DFT results

According to r2SCAN, MgAlGaSnAs4 (space group I-4) has a calculated band gap of 1.23 eV.
At the SG4 level, BaAsF (space group Cmcm, No. 63) (remark: doubtful) shows a near-Fermi-level density of states (DOS, window half-width ≈ 0.2 eV) of 0.157 states/eV per atom.
According to HSE06, PbAl2Si2O8 (space group P-3) has a lowest q = 0 optical phonon frequency ν_opt (minus sign if imaginary) of 57.49 cm-1.
According to PBEsol, ordered Cd0.25Zn0.75Se0.75Te0.25 (space group Cm, No. 8) (+3% strain along [001], no Poisson relaxation) has a calculated band gap of 0.20 eV.
At the HSE06 level, SrAuSn3 (space group I4mm) shows a near-Fermi-level density of states (DOS, window half-width ≈ 0.2 eV) of 0.243 states/eV per atom.
According to PET-OMAD-S (machine-learned potential), ordered AlP0.2As0.6Sb0.2 (space group Imm2, No. 44) has a lowest q = 0 optical phonon frequency ν_opt (minus sign if imaginary) of 59.45 cm-1.
According to OFR2, CoMn3Ni4 (space group P4/mmm, No. 123) (ε_[110] = +0.8%, uniaxial) (remark: not the ground state) has a magnetization M of 1.10 Bohr magnetons per atom.
According to HSE06, Na3BiS4 (space group I-43m, No. 217) has a volume of 23.8 Å3/atom.
According to LDA, Pb2GeSn (space group P-4m2) (remark: without LO-TO splitting) has a highest-frequency Γ mode without LO–TO splitting of 177 cm-1.
At the r2SCAN level, Hf3P4 (space group R-3m) shows a volume of 17.8 Å3/atom.
At the OFR2 level, barium carbonate (space group R3m, No. 160) (+1% (0001) biaxial strain) shows a volume of 14.4 Å3/atom. When unstrained BaCO3 (Pnma) is measured, the volume is 15.22 Å³/atom (diffraction).
At the r2SCAN+rVV10 level, SnTiO3 (space group P2_1/m, No. 11) shows a lowest q = 0 optical phonon frequency ν_opt (minus sign if imaginary) of 51.80 cm-1.